Compound  Symmetry  Theory  Volume per atom [Å³ per atom]  expt.
Li₂MoF₆ (lithium hexafluoromolybdate(IV))  P2₁/c, No. 14  r²SCAN+U  11.1  Li2MoF6 (P42/mnm): volume 11.21 Å³/atom (diffraction)